Computed values

CsHgBiF6 in P312 by DFT (PBEsol) (remark: without LO-TO splitting) -> highest optical phonon frequency at Γ 406 cm-1
In₂PAs in P3m1, #156, (0001) in-plane biaxial strain of -2.4% by DFT (PBEsol) (remark: without LO-TO splitting) -> highest optical phonon frequency at Γ 330 cm-1
In2GaAlAs4 in P-4m2 by DFT (PBEsol) (remark: without LO-TO splitting) -> highest optical phonon frequency at Γ 352 cm-1
Pd₂VNb in P4/mmm, #123, at the lattice parameters of TaNbPd₂ by r2SCAN meta-GGA (remark: without LO-TO splitting) -> highest optical phonon frequency at Γ 199 cm-1
V₂HfN in P4/nmm, #129, at the lattice parameters of TiV₂N by SevenNet-l3i5 (machine-learned potential) (remark: without LO-TO splitting) -> highest optical phonon frequency at Γ 614 cm-1
PbFeCo₂ in Fm3̄m, #225 by SevenNet-0 (machine-learned potential) (remark: without LO-TO splitting) -> highest optical phonon frequency at Γ 155 cm-1
Zn₆Hg₂S₅Se₃ in P3m1, #156 by r2SCAN meta-GGA (remark: without LO-TO splitting) -> highest optical phonon frequency at Γ 334 cm-1
cubic antiperovskite Ca₃GeO in Pm3̄m, #221, uniaxial strain ∥ [001]: +1.5% by BEEF-vdW (remark: without LO-TO splitting) -> highest optical phonon frequency at Γ 324 cm-1
PtHf in P4/nmm, #129 by r2SCAN meta-GGA (remark: without LO-TO splitting) -> highest optical phonon frequency at Γ 148 cm-1
ilmenite-type VCuO₃ in R3̄, #148 by DFT (PBEsol) (remark: without LO-TO splitting) -> highest optical phonon frequency at Γ 692 cm-1
Co2AlSi2 in P-3m1, +0.75% biaxial strain in the (10-10) plane by HSE06 hybrid DFT (remark: without LO-TO splitting) -> highest optical phonon frequency at Γ 425 cm-1
RuSi₂ in P4/mmm, #123 by SevenNet-l3i5 (machine-learned potential) (remark: without LO-TO splitting) -> highest optical phonon frequency at Γ 471 cm-1
Ni₄Pt in I4/m, #87 by SevenNet-0 (machine-learned potential) (remark: without LO-TO splitting) -> highest optical phonon frequency at Γ 230 cm-1
Ba4Pt in P2/m by rev-vdW-DF2 (remark: without LO-TO splitting) -> highest optical phonon frequency at Γ 107 cm-1
Bi₂Te₂O₇ in C2/m, #12 by r2SCAN meta-GGA (remark: without LO-TO splitting) -> highest optical phonon frequency at Γ 713 cm-1
In₂AgAsS₂ in I4̄m2, #119, P = 4 GPa by DFT-LDA (remark: without LO-TO splitting) -> highest optical phonon frequency at Γ 321 cm-1
ZrTa₂AsP₂ in Amm2, #38 by PET-MAD-S 1.6 (machine-learned potential) (remark: without LO-TO splitting) -> highest optical phonon frequency at Γ 366 cm-1
ZnIr₂V in P4/mmm, #123, P = 2 GPa by HSE06 hybrid DFT (remark: without LO-TO splitting) -> highest optical phonon frequency at Γ 308 cm-1
MgZn2S2Se in I-4m2 by DFT-LDA (remark: without LO-TO splitting) -> highest optical phonon frequency at Γ 378 cm-1
NiFe₄Cr in F4̄3m, #216 by r2SCAN meta-GGA (remark: without LO-TO splitting) -> highest optical phonon frequency at Γ 434 cm-1
NiAs-type aluminium arsenide, (0001) in-plane biaxial strain of -2.4% by DFT-LDA (remark: without LO-TO splitting) -> highest optical phonon frequency at Γ 334 cm-1; vs experiment: unstrained AlAs (zinc blende, F-43m): highest zone-centre phonon = 363 cm⁻¹ (Raman)
InTi₂Hf₃ in Cmmm, #65, P = 6 GPa by PET-MAD-S 1.6 (machine-learned potential) (remark: without LO-TO splitting) -> highest optical phonon frequency at Γ 225 cm-1
AgAcOSe in P4/nmm, #129 by MACE-MPA-0+D3(BJ) (machine-learned potential) (remark: without LO-TO splitting) -> highest optical phonon frequency at Γ 450 cm-1
AgLaBaS₃ in Cmcm, #63 by DFT (PBEsol) (remark: without LO-TO splitting) -> highest optical phonon frequency at Γ 270 cm-1
Ga₂CuPdHf in I4̄m2, #119 by r2SCAN meta-GGA (remark: without LO-TO splitting) -> highest optical phonon frequency at Γ 294 cm-1
Ta₃HfCN₃ in Pm3̄m, #221 by PET-OMAD-S (machine-learned potential) (remark: without LO-TO splitting) -> highest optical phonon frequency at Γ 588 cm-1
HgAg₂GeTe₄ in I4̄, #82, +1.5% biaxial (001) strain at constant perpendicular cell length by MACE-MPA-0 (machine-learned potential) (remark: without LO-TO splitting) -> highest optical phonon frequency at Γ 167 cm-1
NaHS (sodium bisulfide) in I4/m, #87, (001) in-plane biaxial strain of +2.4% by r2SCAN meta-GGA (remark: without LO-TO splitting) -> highest optical phonon frequency at Γ 2563 cm-1
MgHgTe2 in P-4m2, -1% biaxial strain in the (001) plane by B3LYP+SOC (remark: without LO-TO splitting) -> highest optical phonon frequency at Γ 243 cm-1
TaLaMg₂Se₆ in R3̄, #148 by PET-OMat-S (machine-learned potential) (remark: without LO-TO splitting) -> highest optical phonon frequency at Γ 232 cm-1
CdHgZn2Se4 in P-42m by r2SCAN meta-GGA (remark: without LO-TO splitting) -> highest optical phonon frequency at Γ 198 cm-1
Bi₂YO₄Br in P4/mmm, #123 by DFT (PBEsol) (remark: without LO-TO splitting) -> highest optical phonon frequency at Γ 529 cm-1